Computed values

trigonal SnIn2Cu2 in P-3m1
functional: DFT-r2SCAN
average volume per atom: 20 Å³ per atom

monoclinic yttrium orthoaluminate in P2_1/m
functional: DFT-PBEsol
average volume per atom: 13 Å³ per atom
experiment: YAlO3 (P63/mmc): volume 12.34 Å³/atom (diffraction)

tetragonal GaNaSi in P4/nmm
functional: WC
average volume per atom: 21 Å³ per atom

orthorhombic cesium tin bromide in Pnma
functional: PET-OMat-S (machine-learned potential)
average volume per atom: 39 Å³ per atom

tetragonal ZrAg2CdS4 in I-4
functional: PET-OMat-S (machine-learned potential)
average volume per atom: 25 Å³ per atom

C54-titanium disilicide, +1% biaxial strain in the (010) plane
functional: MACE-MPA-0 (machine-learned potential)
average volume per atom: 14 Å³ per atom
experiment: unstrained TiSi2 (Fddd): volume 14.14 Å³/atom (diffraction)

D022 Ni3V
functional: OFR2
average volume per atom: 11 Å³ per atom
experiment: volume 11.14 Å³/atom (diffraction)

Cu3Au-type Ni3Pt
functional: DFT-PBEsol
average volume per atom: 12 Å³ per atom

tetragonal BiCa2Au2Sb in P-4m2
functional: r2SCAN-L
average volume per atom: 27 Å³ per atom

tetragonal HfZnCu2S4 in I-42m, -0.8% biaxial strain in the (001) plane
functional: PET-MAD-S 1.6+D3(BJ) (machine-learned potential)
average volume per atom: 19 Å³ per atom

wolframite-type zinc tungstate, -1.2% uniaxial strain along [001]
functional: DFT-r2SCAN
average volume per atom: 11 Å³ per atom
experiment: unstrained ZnWO4 (P2/c): volume 11.07 Å³/atom (293 K, diffraction)

rhombohedral Zn3CdMgS5 in R3m, +2% uniaxial strain along [1-100]
functional: DFT-r2SCAN
average volume per atom: 21 Å³ per atom

HfZr2S2Se4 in P3m1, at 3 GPa
functional: HSE06+D3(BJ)
average volume per atom: 22 Å³ per atom

trigonal Pt2ZrS3Se3 in P3m1
functional: rVV10
average volume per atom: 22 Å³ per atom

RbNaMgO2 in C2/c, +3% biaxial strain in the (001) plane
functional: AM05
average volume per atom: 17 Å³ per atom

Al2S2Se in C2/m
functional: PET-MAD-S 1.6+D3(BJ) (machine-learned potential)
average volume per atom: 21 Å³ per atom

rhombohedral BiCa2Br in R-3m, -1% uniaxial strain along [0001]
functional: r2SCAN+SOC
average volume per atom: 33 Å³ per atom

monoclinic ScSbSe3 in P2_1/m, -1% uniaxial strain along [100]
functional: r2SCAN+D3(BJ)
average volume per atom: 26 Å³ per atom

rhombohedral tin disulfide in R-3m, +4.5% uniaxial strain along [1-100]
functional: rVV10
average volume per atom: 24 Å³ per atom

triclinic Cd5STe2Se2 in P1
functional: PET-OMAD-S (machine-learned potential)
average volume per atom: 30 Å³ per atom

cubic MgSrCs2Br6 in Fm-3m
functional: DFT-r2SCAN
average volume per atom: 36 Å³ per atom

monoclinic NaCP in Cc
functional: PET-OMat-S (machine-learned potential)
average volume per atom: 24 Å³ per atom

cubic Ni4CdSc in F-43m, +2% uniaxial strain along [001]
functional: r2SCAN+SOC
average volume per atom: 13 Å³ per atom

monoclinic WLuO4 in P2/c, at 15 GPa
functional: DFT-HSE06
average volume per atom: 11 Å³ per atom